First-principles data

formula & symmetry & system & theory & remark & result & experiment \\
\hline
rhombohedral GaZnPdCa(11-20) surface & R3m & film 8.7 angstroms in thickness & mBEEF & - & calculated E$_{gap}$ 0.00 eV & - \\
InAuTe$_{2}$ & - & neutral missing Au atom in a sheet, periodic cell with 32 atoms & vdW-DF-C09 & - & EA 4.74 eV & - \\
tetragonal Pt$_{2}$La$_{2}$Ca & P4/mbm & neutral interstitial Pt, supercell size: 30 atoms, reference: pure elements & OFR2 & doubtful: it includes the strain energy of another functional's geometry & ΔE$_{f}$ -0.50 eV & - \\
rhombohedral FeV$_{3}$Nb$_{2}$ & R-3m & Mo incorporated on the Fe sublattice, 1/4 substitution & r2SCAN meta-GGA & - & lattice parameter a 5.054 Å; c-axis length 12.01 Å; ⟨d⟩ from the doped site to its 6 NNs 2.541 Å; change in cell volume per atom 1.995 % & - \\
tetragonal CoLaGe$_{3}$ & I4mm & Sn incorporated on the Ge sublattice (5-fold site), 1/15 substitution & SG4 & - & DOS within ~0.4 eV of E$_{F}$ 0.406 states/eV per atom & - \\
orthorhombic Au$_{4}$MgBa$_{2}$Ge$_{3}$ & C222 & - & r2SCAN meta-GGA & - & lattice parameter a 6.511 Å; lattice constant b 6.524 Å; c-axis length 10.88 Å & - \\
rhombohedral ordered In$_{0.6}$Ga$_{0.4}$As$_{0.4}$Sb$_{0.6}$ & R3m & - & DFT (PBEsol) & without LO-TO splitting & highest Γ-point phonon frequency 240 cm-1 & - \\
hexagonal In$_{2}$Rh$_{4}$LaCa & P-6m2 & - & r2SCAN+SOC & - & DOS within ~0.2 eV of E$_{F}$ 0.558 states/eV per atom & - \\
orthorhombic BiSc$_{5}$ & Cmmm & - & MGGAC & - & DOS within ~0.2 eV of E$_{F}$ 1.421 states/eV per atom & - \\
rhombohedral ordered Mg$_{0.25}$Cd$_{0.5}$Zn$_{0.25}$S & R3m & - & GAM & - & direction-averaged hole mass m$_{h}$ (harmonic mean) 0.550 m_0 & - \\
orthorhombic KGeNO(100) surface & Pca2$_{1}$ & film 8.6 angstroms in thickness & PET-OMat-S (machine-learned potential) & - & γ$_{surf}$ 0.76 J/m2 & - \\
orthorhombic CrBaO$_{4}$(100) surface & Pnma & film 13.5 angstroms in thickness & DFT (PBEsol) & - & EA 3.13 eV & - \\
CoAlF6 (cobalt aluminum fluoride) & R-3 & (10-10) slab, 7.2 Å thick & r2SCAN meta-GGA & - & E$_{vac}$ − E$_{VBM}$ 9.09 eV & - \\
cubic PdSe$_{2}$ & Pa-3 & O incorporated on the Se sublattice, 1/16 substitution & DFT-LDA & doubtful: it includes the strain energy of another functional's geometry & substitution energy -0.20 eV & - \\
monoclinic Sn$_{2}$PdLa$_{8}$ & C2/m & - & r2SCAN meta-GGA & doubtful: it relaxed to a cell whose proportions differ from the given one's by over 8% & lowest zone-center optical phonon frequency (negative if imaginary) 25.16 cm-1 & - \\
tetragonal AlZn$_{2}$Y$_{2}$ & P4/mbm & - & HSE12 & - & DOS within ~0.2 eV of E$_{F}$ 0.534 states/eV per atom & - \\
CuPS3 & P42/mnm & - & HSE06 hybrid DFT & - & calculated maximum bandgap in the neighbourhood of the Fermi energy 2.343 eV; calculated energy of the lowest unoccupied state relative to the highest occupied state 2.343 eV & band gap 2.2 eV (298 K, UV-vis diffuse reflectance) \\
BaRh2In & - & (10-10) film, about 12 Å thick (on the ordered crystal's own axes), with Ir for the outermost Rh & r2SCAN meta-GGA & - & DOS within ~0.2 eV of E$_{F}$ 0.600 states/eV per atom & - \\
PdCu4 & C2/m & Ni substituting for Pd, 1 in 6 & HSE06 hybrid DFT & - & DOS within ~0.4 eV of E$_{F}$ 0.247 states/eV per atom & - \\
hexagonal RuMo$_{3}$N$_{4}$ & P-6m2 & Nb incorporated on the Mo sublattice (site 1 of 4), 5.56% Nb doping & HISS & doubtful: the cells may differ in a second way, such as a distortion that only some of them made, so their differences needn't come from the stated change & DOS within ~0.4 eV of E$_{F}$ 0.298 states/eV per atom & - \\
orthorhombic CuAu$_{2}$Ca$_{2}$(100) surface & Immm & film 8.4 angstroms in thickness & TM & doubtful & DOS within ~0.2 eV of E$_{F}$ 0.418 states/eV per atom & - \\
hexagonal Sn$_{2}$RuLa$_{6}$(10-10) surface & P-62m & film 21.8 angstroms in thickness & r2SCAN meta-GGA & - & DOS within ~0.2 eV of E$_{F}$ 1.023 states/eV per atom & - \\
tetragonal VMoTiO$_{6}$(100) surface & P4$_{2}$nm & film 7.0 angstroms in thickness & HSE06 hybrid DFT & doubtful: this k-mesh is coarse for a metal & EA 5.20 eV & - \\
orthorhombic W$_{13}$Ta$_{3}$ & Amm2 & neutral missing W atom (site 1 of 7), periodic cell with 32 atoms & r2SCAN+SOC & - & DOS within ~0.4 eV of E$_{F}$ 0.451 states/eV per atom & - \\